DFT results

Cd₄PbSe₅ (C2/m) by SevenNet-l3i5 (machine-learned potential) (remark: without LO-TO splitting) => highest optical phonon frequency at Γ 152 cm-1
S₉SeSn₅, two-dimensional crystal by DFT (PBEsol) (remark: doubtful) => conduction band minimum below the vacuum level 5.2 eV
AuCdSb (F4̄3m) by DFT (PBEsol) (remark: without LO-TO splitting) => highest optical phonon frequency at Γ 114 cm-1
scandium aluminate (ScAlO₃) (R3c) by hybrid DFT (HSE06) => calculated band gap Eg 6.6 eV
Co₂Te₃ (R3̄) by DFT (r2SCAN) => calculated band gap Eg 0.0 eV
AgAsO₃ (R3m) by PBEsol+D3 => calculated smallest direct gap 0.542 eV
WMoSe4 (P-3m1), -1% uniaxial strain along [11-20] by GFN1-xTB (tight binding) => calculated band gap Eg 1.0 eV; vs lab value: Mo0.5W0.5Se2 (monolayer, P63/mmc): optical gap 1.57 eV (monolayer, 300 K, photoluminescence)
Ge₄SSeTe₂ (Pm) by r²SCAN+rVV10 => reciprocal of the direction-averaged inverse hole effective mass 0.511 m_0
C₅HfSi₄ (I4̄) by SevenNet-l3i5 (machine-learned potential) (remark: without LO-TO splitting) => highest optical phonon frequency at Γ 764 cm-1
Cd2Hg2SeTe3 (Cm) by DFT (PBE) => incompressibility 36 GPa
Al₃GaInP₅ (Imm2), -1.2% isotropic strain within the (010) plane by DFT (r2SCAN) => calculated band gap Eg 1.6 eV
Ag₄InY (F4̄3m), -1.5% isotropic strain within the (001) plane by DFT (LDA) => average volume per atom 18 Å^3/atom
Pb₂SSe (P4/nmm) by r²SCAN+rVV10 => E_f -0.7 eV/atom
In3GaTe4 (Cmmm) by DFT (r2SCAN) => DOS near EF (about ±0.2 eV) 0.427 states/eV per atom
Bi₂CaMg₂ (P3̄m1) by SevenNet-l3i5 (machine-learned potential) => average volume per atom 31 Å^3/atom; vs lab value: volume 29.76 Å³/atom (diffraction)
SnSiO4 (P21), -0.75% uniaxial strain along [001] by HSE06@PBE => calculated band gap Eg 5.0 eV
Al₂AsP (R3m), under biaxial strain of +1% in the (0001) plane, other dimensions fixed by DFT (PBEsol) => static k value 11
calcium fluoride (CaF₂) (Fm3̄m), under uniaxial strain of +1% in the [001] direction by HSE06@PBE => calculated band gap Eg 9.4 eV; vs lab value: unstrained CaF2 (Fm-3m): band gap 12.1 eV
HfSnTe₈W₂ (C2/m) by DFT (PBEsol) => mean bond length between the Te site and its 3 nearest neighbours 2.818 Å
ZrSiC2 (R3m) by DFT (r2SCAN) => average volume per atom 13 Å^3/atom
WTiSe2Te2 (P-6m2) by PBE+D3(BJ) => DOS near EF (about ±0.2 eV) 0.494 states/eV per atom
InSbSeTe (Ima2) by DFT (PBEsol) => DOS near EF (about ±0.2 eV) 0.376 states/eV per atom
C₄MoTa₂W (Amm2), -3% isotropic strain within the (010) plane by DFT (r2SCAN) => DOS near EF (about ±0.2 eV) 0.589 states/eV per atom, mean in-plane stress σ∥ (positive = tensile) -25.19 GPa
HfO₈Ti₂W (Imm2) by DFT (r2SCAN) => a-axis lattice constant 6.589 Å, length of lattice vector b 6.676 Å, lattice parameter c 6.123 Å, density 7.226 g/cm^3, average distance from each atom to its closest neighbor 1.980 Å, shortest bond length from Ti to its first coordination sphere 1.964 Å
TiGe3C4 (P3m1), on the lattice of TiSi3C4 by DFT (LDA) => calculated band gap Eg 1.0 eV
BiRuFe2O6 (R3) by PET-OMat-S (machine-learned potential) (remark: without LO-TO splitting) => highest optical phonon frequency at Γ 517 cm-1
rock-salt indium nitride (Fm3̄m) by GFN1-xTB (tight binding) => average volume per atom 14 Å^3/atom; vs lab value: InN (P63mc): volume 15.39 Å³/atom (diffraction)
MnPtCo2 (P4mm) by revPBE => DOS near EF (about ±0.2 eV) 1.136 states/eV per atom, spin polarization around the Fermi energy -15.59 %, maximum site-projected spin moment 3.186 Bohr magnetons
GaNbO₆Pb₂ (Amm2) by DFT (PBE) (remark: doubtful: it includes the strain energy of another functional's geometry) => E_f -1.8 eV/atom
TaSbS5 (Pm) by DFT (PBEsol) (remark: doubtful: the gap is so narrow that the bands may be inverted) => reciprocal of the direction-averaged inverse hole effective mass 1.641 m_0
hydrogen (H) (I4/mmm), under uniaxial strain of -2.4% in the [001] direction by hybrid DFT (HSE06) => calculated band gap Eg 10.4 eV; vs lab value: H2 (solid, P63/mmc): optical gap 10.9 eV (electronic excitation threshold at zero pressure)
Al₄SSe₃ (Cm) by rev-vdW-DF2 => average volume per atom 24 Å^3/atom